Computed values

With SOGGA, we obtain for a Br atom occupying an O lattice site in MgO2 (Pa-3) (1/32 substitution) a total magnetization of the cell of 1 μ_B and a maximum local spin moment of 0.463 μ_B. With HSE06@PBE, we obtain for the MgHgBeS3(11-20) surface (P3m1) (7.7 Å thick) an ionization energy of 6.45 eV. Calculations on a neutral Rh antisite on the vanadium site in VRh7 (Fm-3m) (rhodium-rich, 32 atoms/cell) with PET-OMat-S (machine-learned potential) yield a formation energy of -0.01 eV. With MACE-MPA-0 (machine-learned potential), we obtain for a neutral La monovacancy in La2Pd3AuAs4 (P-4m2) (30-atom cell, μi = μi(pure element)) a formation energy of 4.10 eV. Calculations on the neutral Sr self-interstitial in ordered Sr2NBr0.5I0.5 (R-3m) (32-atom cell, μi = μi(pure element)) with r²SCAN+D4 (remark: doubtful: it includes the strain energy of another functional's geometry) yield a formation energy of 5.02 eV. With DD-RSH-CAM, we obtain for NbCoTe2 (P3m1) a calculated widest DOS gap near the Fermi level EF of 0.642 eV and a calculated E_gap (HOMO-LUMO) of 0.642 eV. With vdW-DF-cx, we obtain for a neutral O interstitial in ScZr2InN (P4/mmm) (periodic cell with 30 atoms) an average DOS within approximately ±0.4 eV of the Fermi level of 0.604 states/eV per atom. Calculations on the AuCuGa2O4(11-20) surface (P-6m2) (7.5 Å thick) with DFT (r2SCAN) yield an ionization energy of 4.70 eV. Calculations on a neutral O interstitial in SnGe6STe6 (Cm) (42-atom cell, μi = μi(pure element)) with DFT (r2SCAN) yield a formation energy of -0.74 eV. With MACE-MPA-0 (machine-learned potential), we obtain for HfCrAl4 (Pmma) a softest optical mode frequency at q = 0 (negative if unstable) of 65.66 1/cm. Calculations on Ti8Ga4CN3 (P-3m1) with hybrid DFT (HSE06) (remark: doubtful: it includes the strain energy of another functional's geometry) yield a ΔEf of -1.21 eV per atom. With SevenNet-l3i5 (machine-learned potential), we obtain for a neutral In-on-La antisite (10-fold site) in La4Zn2In (R-3m) (28-atom cell, from the pure elements) a formation energy of -0.04 eV. Calculations on the TaV3Ga2C2(11-20) surface (P3m1) (5.9 Å thick) with DFT-PBEsol yield a specific surface energy of 2.91 J/m2. With PET-MAD-S 1.6 (machine-learned potential), we obtain for ordered GeSe0.25Te0.5S0.25 (Cm) an average volume per atom of 25.9 A^3/atom. Calculations on Ba4SeTe3 (Cmmm) with DFT (r2SCAN) yield a θD from the mean sound velocity of 185.5 K. Calculations on RuB (Immm) with rMS-RPBEl yield an average DOS within approximately ±0.4 eV of the Fermi level of 0.308 states/eV per atom. With MACE-MPA-0 (machine-learned potential), we obtain for a neutral O interstitial in Ti10Si7 (P-31m) (34-atom cell, Si-rich) a formation energy of -3.80 eV. With N12, we obtain for an Ag atom occupying a Rh lattice site (next to 8 In and 6 Rh) in Rh5AuIn4 (P4/mmm) (1/20 substitution) an average DOS within approximately ±0.4 eV of the Fermi level of 0.561 states/eV per atom. Calculations on La2Pt3PdSn2 (P3m1) with TASK yield an average DOS within approximately ±0.4 eV of the Fermi level of 0.518 states/eV per atom. With MACE-MPA-0 (machine-learned potential), we obtain for RuBiO4 (P21/c) an average volume per atom of 13.0 A^3/atom. With HSE12s, we obtain for a Mn atom occupying an Au lattice site in AuIn2 (Fm-3m) (1/8 substitution) (remark: doubtful: a missing or small moment may come from starting with too little spin, or none) an average DOS within approximately ±0.4 eV of the Fermi level of 0.308 states/eV per atom. With DFT (r2SCAN), we obtain for the Ca3Mg4Y2(10-11) surface (P-3m1) (12.9 Å thick) a specific surface energy of 0.81 J/m2. With rVV10, we obtain for N substituting for S (site 2 of 4) in Hf2S2SeTe (P1) (1 in 8) (remark: doubtful: it relaxed to a cell whose proportions differ from the given one's by over 8%) an average DOS within approximately ±0.4 eV of the Fermi level of 0.243 states/eV per atom. With DFT-PBEsol, we obtain for a Ti atom occupying an Y lattice site in Y6MoO12 (R-3) (1/12 substitution) (remark: doubtful: differences from other cells or methods may come from unequal k-meshes, smearings or other settings) a maximum local spin moment of 0.323 μ_B. With hybrid DFT (HSE06), we obtain for a neutral Sb antisite on the Al site in ordered Ga0.75Al0.25P0.75Sb0.25 (Amm2) (periodic cell with 32 atoms) a calculated E_gap (HOMO-LUMO) of 0.000 eV. With N12, we obtain for P substituting for S in CsLiFeS2 (Cmme) (1 in 12) (remark: doubtful: the moment doesn't fit the electron count, so bands are partly filled on this k-mesh) a total magnetization of the cell of 22.69 μ_B and a maximum local spin moment of 3.175 μ_B. Calculations on a neutral In antisite on the As site (site 7 of 7) in In2Al5As7 (Cm) (periodic cell with 42 atoms) with DFT (LDA) (remark: doubtful: the moment doesn't fit the electron count, so bands are partly filled on this k-mesh) yield a total magnetization of the cell of 0.500 μ_B and a maximum local spin moment of 0.076 μ_B. Calculations on the ordered K0.5Li0.5CuCl2(100) surface (I222) (12.7 Å thick) with HISS yield an ionization energy of 7.12 eV. With DFT-PBEsol, we obtain for the CoNiCu2(11-20) surface (P3m1) (3.7 Å thick) an E_vac − EF of 4.55 eV. Calculations on Mg2ZrFeRh4 (P4/mmm) with SevenNet-l3i5 (machine-learned potential) yield an average volume per atom of 15.6 A^3/atom. With MACE-MPA-0+D3(BJ) (machine-learned potential), we obtain for hexagonal perovskite BaNiO3 an average volume per atom of 13.3 A^3/atom. Measurements on BaNiO3 (P63/mmc) find a volume of 13.20 Å³/atom (diffraction). Calculations on the Nb2WRuO8(010) surface (Cmmm) (3.4 Å thick) with hybrid DFT (HSE06) (remark: doubtful: a missing or small moment may come from starting with too little spin, or none) yield a calculated band gap Eg of 0.92 eV.